Calculated properties

When Sb at the Bi position in NiAs-type BiPt (1 in every 16 substituted) is calculated with PBEsol, the a-axis lattice constant is 4.349 angstrom, the lattice constant c is 5.488 angstrom, the mean distance between the dopant and its 6 nearest neighbours is 2.765 angstrom and the relative change in mean atomic volume is -0.557 %.

When the (10-10) Al5Mo surface (space group P6322, #182) (4.3-Å-thick slab) is calculated with PBE, the average nearest-neighbor distance is 2.648 angstrom, the film thickness measured between the outermost atomic centers is 2.974 angstrom and the minimum distance between any two atoms is 2.615 angstrom.

We ran PBE on the (001) FeSi-type CrSi surface (4.6-Å-thick slab) (remark: doubtful) and found that its vacuum work function is 4.6 eV. Experiment gives CrSi (P213) a work function of 3.47 eV (298 K).

We ran PBE on the (11-20) AgScS2 surface (space group R3m, #160) (7.4-Å-thick slab) and found that its ionization potential (IP) is 5.7 eV.

When a neutral W-on-Mo antisite (site 2 of 2) in ordered W0.2Mo0.8C (space group Amm2, #38) (vs. pure elements, 30 atoms/cell) is calculated with r²SCAN (remark: doubtful: it includes the strain energy of another functional's geometry), the defect formation energy is 0.0 eV.

We ran PBE on the (100) Al2InP2As surface (space group Imm2, #44) (6.0-Å-thick slab) and found that its electron affinity (EA) is 5.0 eV.

When SnIn3Au2 (space group R-3m, #166) is calculated with r2SCAN+rVV10, the density of states within about 0.4 eV of the Fermi energy is 0.311 states/eV per atom.

We ran PET-OMat-S (machine-learned potential) on Cr at the W position in MoW2Si6 (space group Fmmm, #69) (1 in every 6 substituted) and found that its energy of substitution is 0.1 eV.

When a neutral P-on-S antisite in Li3PS4 (space group I-42m, #121) (vs. pure elements, 32 atoms/cell) is calculated with PBE (remark: doubtful: it includes the strain energy of another functional's geometry), the defect formation energy is 2.5 eV.

When FeNi (space group P4/mmm, #123) is calculated with PBE, the total magnetic moment per atom is 1.5 μ_B/atom. As measured, Fe0.5Ni0.5 (alloy, Fm-3m) has a saturation moment per atom of 1.69 μB (experimental value quoted from Swartzendruber et al.).

We ran PBEsol+D3 on the (010) ordered Al0.5Ga0.5P0.5As0.5 surface (space group Pmc21, #26) (20.4-Å-thick slab) and found that its electron affinity (EA) is 4.2 eV.

We ran PBEsol on a neutral Te-on-Cd antisite (next to 2 Se and 2 Te) in Cd3SeTe2 (space group C2, #5) (periodic cell with 24 atoms) and found that its density of states within about 0.4 eV of the Fermi energy is 0.074 states/eV per atom.

We ran MACE-MPA-0 (machine-learned potential) on ordered Ga0.5Al0.5P0.875As0.125 (space group P3m1, #156) and found that its polycrystalline shear modulus in the Voigt-Reuss-Hill approximation is 42.04 GPa, its E_Hill is 108.4 GPa, its C11 is 142.8 GPa, its C12 is 62.36 GPa, its C13 is 45.71 GPa and its C33 is 180.2 GPa.

When ordered Sb2S0.5Te2.5 (space group P-1, #2) is calculated with PET-OMAD-S+D3(BJ) (machine-learned potential), the V/N is 28 Å³/atom.

When MoHfSe3Te (space group P3m1, #156) is calculated with vdW-DF, the density of states within about 0.4 eV of the Fermi energy is 0.398 states/eV per atom.

We ran PBE+D3(BJ) on a (001) film of AlCu (about 13 Å thick (on the ordered crystal's own axes), with Ag for the outermost Cu) and found that its calculated band gap is 0.0 eV.